{"compound": "hexagonal diamond silicon", "space_group": "P6_3/mmc, no. 194", "system": "(0001) plane strained biaxially by +1.2%", "method": "LDA", "remark": "without LO-TO splitting", "top optical phonon [cm⁻¹]": 501, "expt.": "unstrained Si (4-layer polytype, P63/mmc): highest zone-centre phonon = 516 cm⁻¹ (powder, Raman at room temperature)"}
{"compound": "Ba3O9Ti2Zr", "space_group": "Amm2, no. 38", "system": "(001) biaxial strain, ε∥ = +2%, ε⊥ = 0", "method": "LDA", "hole mass (harmonic mean over directions) [m_e]": 1.394}
{"compound": "HfO6Pb2Ti", "space_group": "I4mm, no. 107", "system": "(100) plane strained biaxially by -2%", "method": "RPBE", "hole mass (harmonic mean over directions) [m_e]": 0.502}
{"compound": "LiSbSe2", "space_group": "Cm, no. 8", "system": "(001) plane strained biaxially by -3%", "method": "LDA", "longest distance from Sb to its first shell of neighbours [Å]": 3.221, "strain normal to the (001) plane [%]": 1.827}